Simulation summary

V₃Al₂CuAg₂O₁₂ (#15) / r2SCAN+rVV10 / atomic volume 11.6 Å^3/atom
fluorite CdF₂ (#225) / r2SCAN meta-GGA / atomic volume 13.0 Å^3/atom [experiment: volume = 13.03 Å³/atom (diffraction)]
Ti₃C₂N (#164) / r2SCAN meta-GGA / atomic volume 9.9 Å^3/atom
Ta₂Ti₂Cu₃O₁₂ (#201) / r2SCAN+U / atomic volume 10.8 Å^3/atom
Sr2Bi (P4/nmm) / r2SCAN meta-GGA / atomic volume 39.2 Å^3/atom [experiment: Sr2Bi (I4/mmm): volume = 36.98 Å³/atom (diffraction)]
NaGeSi2BO8 (P-1) / r2SCAN+rVV10 / atomic volume 11.5 Å^3/atom
Mo₂Nb₂O₁₁ (#14) / r2SCAN meta-GGA / atomic volume 14.1 Å^3/atom
Sr3Se2Br2 (R-3m) / r2SCAN+rVV10 / atomic volume 32.9 Å^3/atom
BiTeSe (#2) / r2SCAN+rVV10 / atomic volume 32.4 Å^3/atom
BiPt₆₃ (#225) / r2SCAN meta-GGA / atomic volume 15.4 Å^3/atom
Pd₃S₂ (#155) / r2SCAN meta-GGA / atomic volume 17.2 Å^3/atom
AgVMoO₈Te (#14) / r2SCAN meta-GGA / atomic volume 15.5 Å^3/atom